Formula; Space group; System; Theory; Remark; Result; experiment
AlSc2YN4; Cm; under biaxial strain of +1.5% in the (100) plane; DFT (PBEsol); -; "ΔE vs. the undeformed cell 6.409 meV atom⁻¹; avg. in-plane stress (+ = tension) 6.035 GPa"; -
ZnCoO2; R-3m; R-3m symmetry prior to optimization; SevenNet-l3i5 (machine-learned potential); -; energy difference ΔE with respect to the P3m1 phase 77.21 meV atom⁻¹; -
stage-1 LiC6; -; under biaxial strain of +3% in the (0001) plane; DFT (PBEsol); -; relative change in the (0001) interplanar spacing -0.205 %; -
Cu2Ni; I4/mmm; -; DFT (PBE); -; "density 8.909 g/cm³; mean nearest-neighbour distance 2.519 Å; a-axis lattice constant 2.536 Å; cell parameter along the c axis 10.77 Å; mean distance d_avg of the 12 nearest atoms from the Ni site 2.525 Å"; -
Ge4SSe3; Pm; under biaxial strain of +2% in the (001) plane; GLLB-SC; -; calculated lowest direct bandgap 1.898 eV; -
Al2PAs; P3m1; -; GW (G0W0 from PBE); -; calculated lowest direct bandgap 2.776 eV; -
VTaO5; P2_1/m; -; PET-OMAD-S+D3(BJ) (machine-learned potential); -; cell volume per atom 12.7 Å3/atom; VTaO5 (Pnma): volume 16.19 Å³/atom (diffraction)
magnesium monoxide; -; -; SevenNet-l3i5 (machine-learned potential); -; "longitudinal sound speed in the polycrystalline material 8.766 km/s; v_t (polycrystal) 5.350 km/s; Debye temperature Θ_D from the average sound velocity 826.8 K"; longitudinal speed of sound 9.71 km/s (298 K), transverse speed of sound 6.051 km/s (rock salt, 298 K, Hill average of single-crystal elastic constants, ultrasonic pulse), Debye temperature 946 K (calorimetric, low-temperature limit)
NbTaZr2N4; P-6m2; under biaxial strain of -0.75% in the (11-20) plane; PET-OMat-S (machine-learned potential); -; cell volume per atom 11.3 Å3/atom; -
AlB7P8; Imm2; -; r²SCAN+rVV10; -; electron effective mass m* 0.35 mₑ; -
cubic perovskite cesium tribromogermanate; -; -; PET-OMat-S+D3(BJ) (machine-learned potential); -; cell volume per atom 34.0 Å3/atom; -
ZnSnO2; P4mm; -; PBE+D3(BJ); -; formation enthalpy -1.13 eV/atom; -
half-Heusler ScNiSb; F-43m; -; DFT (PBE); -; calculated band-gap energy 0.29 eV; band gap 0.38 eV (Arrhenius fit of resistivity)
AgMo2KC2; P-6m2; -; DFT (PBE); -; formation enthalpy 0.49 eV/atom; -
MnFe2Co4Ni5; Pmmm; at 8 GPa; DFT (PBEsol); -; "a-axis lattice constant 3.449 Å; unit-cell parameter b 3.459 Å; cell parameter along the c axis 10.25 Å; density 9.451 g/cm³; mean nearest-neighbour distance 2.423 Å; shortest Ni nearest-neighbour distance 2.423 Å"; -
Sn2CdMgO6; R3; pressurized to 5 GPa; DFT (r2SCAN); -; calculated band-gap energy 2.54 eV; -
SnHfZn2O6; R3; -; DFT (PBE); doubtful: it includes the strain energy of another functional's geometry; formation enthalpy -2.03 eV/atom; -
Al2ScYN4; Cmmm; pressurized to 16 GPa; DFT (PBE); -; "maximum first-shell bond length around aluminum 2.184 Å; volumetric strain -6.920 %"; -
CuAu-I-type PdMn; -; applied [100]–[001] shear of +3%; DFT (PBE); -; "mean nearest-neighbour distance 2.691 Å; shortest Mn nearest-neighbour distance 2.691 Å; maximum first-shell bond length around manganese 2.848 Å"; -
MgSnO2; Imma; -; rev-vdW-DF2; -; "a-axis lattice constant 5.520 Å; unit-cell parameter b 5.575 Å; cell parameter along the c axis 8.807 Å; density 4.289 g/cm³; mean nearest-neighbour distance 2.058 Å; shortest O nearest-neighbour distance 2.002 Å"; -
Nb2Ta2AsP3; Pmm2; uniaxially strained by +2.4% along [100]; DFT (PBEsol); -; cell volume per atom 16.0 Å3/atom; -
theta-CuAl2; I4/mcm; -; DFT (r2SCAN); -; density of states within about 0.2 eV of the Fermi energy 0.324 states/eV per atom; -
Zn2MgO3; P-3m1; -; DFT (PBEsol); -; static dielectric constant ε_0 18.8; -
GaSc3N4; P-6m2; -; DFT (PBE); -; calculated band-gap energy 1.21 eV; -
rock-salt SrSe; Fm-3m; -; SevenNet-l3i5+D3(BJ) (machine-learned potential); -; "arithmetic mean of the Voigt and Reuss shear moduli 22.64 GPa; VRH-averaged elastic modulus E 58.43 GPa; elastic stiffness c11 100.3 GPa; elastic stiffness c12 19.57 GPa; elastic stiffness c44 15.06 GPa; polycrystalline Poisson's ratio ν (Hill average) 0.290"; -
WSnO5; I4mm; pressurized to 9 GPa; BLYP; -; cell volume per atom 18.0 Å3/atom; -
TiZr2HfO8; P-4m2; pressurized to 16 GPa; DFT (r2SCAN); -; calculated lowest direct bandgap 2.815 eV; -
Ta4OsFe2Ir; R-3m; -3.6% uniaxial strain along [0001]; PET-OMat-S (machine-learned potential); -; "ΔE vs. the undeformed cell 15.92 meV atom⁻¹; σ_uniaxial (tensile > 0) -9.545 GPa"; -
H2TaBiS6; R3; -; DFT (PBE); -; density of states within about 0.2 eV of the Fermi energy 0.599 states/eV per atom; -
VTiSi4; F222; under biaxial strain of -1% in the (100) plane; DFT (r2SCAN); -; cell volume per atom 13.0 Å3/atom; -
Cs2LiBiCl6; Fm-3m; -; DFT (PBEsol); -; hole effective mass (harmonic mean over directions) 1.522 mₑ; -
zirconium disulphide; P2_1/c; uniaxially strained by +1.5% along [001]; DFT (PBEsol); -; "maximum first-shell bond length around zirconium 2.665 Å; mean lateral strain ε_lat -0.317 %"; -